Simulation summary

[DFT-PBEsol] Al1 Co1 Mn1 Ni1 in P4mm, strained +0.75% in shear between [110] and [001]: magnetic moment = 1.13 μB per atom; vs lab value: unstrained Al1 Co1 Mn1 Ni1 (alloy, Pm-3m): saturation moment per atom = 1.225 μB (magnetometry)
[PBE+rVV10L] Mo3 S5 Se3 W1 in Pm: computed smallest direct gap = 1.238 eV
[DFT-PBEsol] RuCoAl2 in P4/mmm, at 9 GPa: lattice constant a = 2.870 Å, lattice constant c = 5.729 Å, density = 7.528 g/cm³, mean distance to the nearest neighbour = 2.468 Å, shortest distance from Al to its first shell of neighbours = 2.452 Å, longest distance from Al to its first shell of neighbours = 2.976 Å
[DFT-PBE] Li4 Na1 Rb3 S4 in P-43m (remark: doubtful): hole mass (harmonic mean over directions) = 2.832 m_e
[DFT-PBEsol] Pb2 S1 Se1 in P3m1: elastic constant C44 = 11.99 GPa
[DFT (LDA)] 3R-MoSe2, (0001) biaxial strain, ε = -0.75%: computed band gap = 0.75 eV; vs lab value: MoSe2 (3-layer polytype, R3m): optical gap = 1.51 eV (nanostructure, 2 layers, photoluminescence)
[DFT (r2SCAN)] C1 Ge1 Sn2 in P3m1 (remark: doubtful: it includes the strain energy of another functional's geometry): formation energy = 0.63 eV per atom
[DFT-PBE] Al1 Co1 Cu2 in P4mm: magnetic moment = 0.09 μB per atom
[AM05] In1 P1 S4 in I-4, +3% uniaxial strain parallel to [001]: computed smallest direct gap = 2.412 eV; vs lab value: unstrained In1 P1 S4 (I-4): band gap = 3.44 eV
[DFT (r2SCAN)] Al2 As5 In3 in Cm, (001) biaxial strain, ε = -0.75%: energy relative to the unstrained cell = 1.070 meV/atom, mean in-plane stress, positive in tension = -0.860 GPa
[DFT-PBE] lithium niobite (LiNbO2): lowest optical phonon at the zone centre (negative if imaginary) = 64.99 cm⁻¹, mean electronic relative permittivity = 8.626, long-wavelength refractive index (mean over directions) = 2.937
[r²SCAN+D3(BJ)] Se2 Ti1, two-dimensional crystal (remark: doubtful): lowest optical phonon at the zone centre (negative if imaginary) = 131.2 cm⁻¹
[LAK] Mg14 Sb1 Sn1 in Amm2, (001) biaxial strain, ε = +2.4%: density of states within about 0.4 eV of the Fermi level = 0.363 states/eV per atom
[GFN1-xTB (tight binding)] Sn3Ge2 in P4/mbm, -0.5% uniaxial strain along [110]: volume = 18.5 Å³ per atom
[HSE06@PBE] Bi2 Ca1 Mg2 in P-3m1: computed band gap = 1.17 eV
[DFT (LDA)] Mg3SeTe2 in Imm2: electron effective mass = 0.16 electron masses
[optB86b-vdW] Li2TaNbS6 in R3, +1% biaxial strain in the (0001) plane: computed band gap = 0.87 eV
[vdW-DF] Mo1 N3 W2 in P-62c, (11-20) biaxial strain, ε = +1% (remark: doubtful: the cell's symmetry or starting geometry may have kept it from a lower structure): density of states within about 0.4 eV of the Fermi level = 0.560 states/eV per atom
[MACE-MPA-0 (machine-learned potential)] Mn1 Mo1 Si2 in P21: shear modulus (Hill average) = 95.80 GPa, Young's modulus (Hill average) = 239.2 GPa
[DFT-PBE] As2 In8 P3 Sb3 in P3m1: volume = 30.8 Å³ per atom
[DFT-PBEsol] Li1 Mn1 S2 in R-3m (remark: not the ground state): density of states within about 0.2 eV of the Fermi level = 0.448 states/eV per atom, mean Fermi velocity = 3.418 10⁵ m/s, spin polarisation near the Fermi level = 75.82 %, largest spin moment on one atom = 3.695 μB
[DFT-PBEsol] Ag1 Au2 Sn1 in Amm2: volume = 18.3 Å³ per atom
[DFT-PBE] S8 Ti3 Zr1 in Cmmm: computed band gap = 0.00 eV
[DFT-PBE] S1 Se1 Sn1, two-dimensional crystal (remark: doubtful): ionization energy = 6.29 eV
[rev-vdW-DF2] Mg1 Pb1 S1 Se1 in R3m: lattice constant a = 4.112 Å, lattice constant c = 24.35 Å, density = 4.785 g/cm³, mean distance to the nearest neighbour = 2.612 Å
[DFT-PBE] VTaO4 in Cmmm, -1.2% uniaxial strain along [001] (remark: doubtful: the average over energy may be far from the value at the Fermi level itself, and can even change the other way): density of states within about 0.2 eV of the Fermi level = 0.476 states/eV per atom
[DFT-PBEsol] Na6CSe in P-6m2: density of states within about 0.2 eV of the Fermi level = 0.219 states/eV per atom
[DFT (LDA)] Al3 Ga3 N2 P4 in Cm, (010) biaxial strain, ε = -1.6%: lattice constant a = 13.12 Å, lattice constant b = 3.649 Å, lattice constant c = 8.480 Å, density = 3.765 g/cm³, mean distance to the nearest neighbour = 2.079 Å, shortest distance from P to its first shell of neighbours = 2.237 Å
[DFT (r2SCAN)] As6 Sb1 Sn5 in Cm (remark: doubtful: it includes the strain energy of another functional's geometry): formation energy = 0.03 eV per atom
[GW (G0W0 from LDA)] Mo1 Se1 Te1 in P-6m2, (0001) biaxial strain, ε = +2.4% (remark: doubtful): computed band gap = 0.51 eV
[MACE-MPA-0 (machine-learned potential)] Ca2 Cd1 O4 Zn1 in Cm (remark: without LO-TO splitting): highest zone-center phonon = 495 cm⁻¹
[DFT-PBEsol] Ga2AlN3 in P3m1, +4.5% biaxial strain in the (0001) plane, other dimensions held: lowest optical phonon at the zone centre (negative if imaginary) = 123.3 cm⁻¹